R-niobium pentoxide (space group C2/m, #12) (+2.4% uniaxial deformation along [001], cell otherwise fixed) was studied in GLLB-SC (remark: doubtful), where its harmonic average of the effective mass of holes over crystal directions equals 2.778 m_0. Within PET-OMat-S (machine-learned potential), PtLa₄O₈ (space group Cmmm, #65) is found to have a mean atomic volume of 15 Å3/atom. Within r²SCAN+D3(BJ), 3C-aluminum nitride is found to have a computed Eg (direct) of 4.976 eV. As measured, AlN (F-43m) has a smallest direct gap of 5.93 eV (film, spectroscopic ellipsometry). LiZnCdGaSe4 (space group I-4) (+1.5% biaxial strain in the (110) plane) was studied in r²SCAN, where its electron effective mass equals 0.17 m_0. TaNbNi (space group Fmmm) was studied in GGA-PBEsol, where its elastic Debye temperature θD equals 340.0 K. Cs2AgCoCl6 (space group P-3m1) was studied in GGA-PBEsol, where its minimum optical phonon frequency ω_min at the Γ point (imaginary modes negative) equals 42.34 1/cm. NbMo3Se5Te3 (space group P3m1) was studied in BEEF-vdW, where its mean atomic volume equals 24 Å3/atom. Within LDA, Al₄Co₂RhRu (space group I4/mmm, #139) (+0.75% (001) biaxial strain) is found to have a near-Fermi-level density of states (DOS, window half-width ≈ 0.2 eV) of 0.297 states/eV per atom. Within r²SCAN, PtCo₅Mn₂ (space group P4mm, #99) (remark: doubtful: it relaxed to a cell whose proportions differ from the given one's by over 8%) is found to have a mean atomic volume of 12 Å3/atom. Within GGA-PBEsol, TaNb6 (space group I4/mmm) is found to have an elastic constant C33 of 266.9 GPa, an elastic constant C44 of 20.66 GPa, a Hill-averaged Poisson ratio of 0.417, a speed of sound (longitudinal, polycrystalline) of 4.787 km s⁻¹, an isotropic aggregate VS of 1.804 km s⁻¹ and an elastic Debye temperature θD of 234.6 K. Within r²SCAN, MoCr2Ge (space group Ama2) (-2% biaxial strain in the (010) plane) is found to have a longest Mo bond length in the first coordination shell of 2.916 angstrom and a lattice strain perpendicular to the (010) planes of 1.658 %. HfTi2SiO8 (space group Immm) was studied in GGA-PBEsol, where its mean atomic volume equals 10 Å3/atom. Within GGA-PBEsol, ZnIrSc₂ (space group Fm3̄m, #225) is found to have a minimum optical phonon frequency ω_min at the Γ point (imaginary modes negative) of 95.99 1/cm. Pb₃Ir₄FeLa₂ (space group P4̄m2, #115) was studied in mBEEF, where its computed VBM–CBM gap equals 0.0 eV. Ag₃PdLa₄ (space group Pmm2, #25) was studied in r²SCAN, where its mean atomic volume equals 28 Å3/atom. Al₅NiWTi (space group P2, #3) (+3% axial strain in the [010] direction) was studied in PET-OMat-S (machine-learned potential), where its strain-induced change in total energy equals 9.783 meV per atom and its uniaxial stress (+ tensile, − compressive) equals 6.710 GPa. Within r²SCAN+rVV10, TiMnIrCu (space group P42/mmc) (remark: doubtful) is found to have a net magnetization of 0.7 Bohr magnetons per atom. γ-germanium telluride (space group Pnma, #62) (under an applied pressure of 2 GPa) was studied in rev-vdW-DF2, where its mean atomic volume equals 26 Å3/atom. In the lab, GeTe (Fm-3m) at ambient pressure shows a volume of 27.16 Å³/atom (diffraction). CrB-type vanadium monoboride was studied in GGA-PBEsol, where its near-Fermi-level density of states (DOS, window half-width ≈ 0.2 eV) equals 0.306 states/eV per atom and its mean Fermi speed equals 4.021 10⁵ m/s. Zr2NbSnS8 (space group P2/m) was studied in BEEF-vdW, where its ΔHf equals -1.1 eV atom⁻¹. Within r²SCAN, VCdO₃ (space group I4/mcm, #140) is found to have a mean atomic volume of 11 Å3/atom. In the lab, VCdO3 (Pnma) shows a volume of 13.39 Å³/atom (diffraction). Within GGA-PBEsol, HfLiRbF₆ (space group P312, #149) is found to have a minimum optical phonon frequency ω_min at the Γ point (imaginary modes negative) of 62.91 1/cm, an average high-frequency dielectric constant of 1.996, an isotropically averaged refractive index n(λ → ∞) of 1.413 and an extraordinary minus ordinary refractive index of -0.017. Within GGA-PBEsol, UPd2Ge2 (space group I4/mmm) (remark: not the ground state; doubtful) is found to have a net magnetization of 0.4 Bohr magnetons per atom. ordered Sn₀.₅Ge₁.₅Pb₃ (space group R3m, #160) was studied in AM05, where its near-Fermi-level density of states (DOS, window half-width ≈ 0.2 eV) equals 0.246 states/eV per atom. Within r²SCAN+D3(BJ), InSb₂Se₄ (space group Cm, #8) (ordered R3m structure) is found to have a computed VBM–CBM gap of 0.0 eV. Fe₂SrBaO₆ (space group P4/mmm, #123) was studied in GGA-PBEsol, where its near-Fermi-level density of states (DOS, window half-width ≈ 0.2 eV) equals 0.218 states/eV per atom and its largest on-site spin moment equals 2.887 μ_B. Ni₃Pd₃Co₂ (space group Pm, #6) was studied in PET-OMat-S (machine-learned potential) (remark: without LO-TO splitting), where its maximum zone-center phonon frequency (no LO-TO splitting) equals 245 1/cm. B2 IrAl (space group Pm-3m) (at 12 GPa) was studied in WC, where its computed VBM–CBM gap equals 0.0 eV. Within r²SCAN, CuZnBa₄F₁₂ (space group C2/m, #12) is found to have a mean atomic volume of 15 Å3/atom. ordered Hg₀.₅Cd₀.₅Te (space group P6₃mc, #186) was studied in Stillinger-Weber (force field), where its mean atomic volume equals 34 Å3/atom. Within HSE, phenacite-type zinc germanate is found to have an a of 14.30 angstrom, a cell length c of 9.552 angstrom, a density ρ of 4.726 g/cc, a mean distance to the closest neighbouring atom of 1.809 angstrom, a minimum distance from Zn to its nearest neighbors of 1.947 angstrom and a longest Zn bond length in the first coordination shell of 1.986 angstrom. In experiments on it, a = 14.27, c = 9.581 Å (diffraction) and the density is 4.82 g/cm³ (hexagonal). Within rigid-ion Morse (force field), LN-type zinc metastannate is found to have a mean atomic volume of 11 Å3/atom.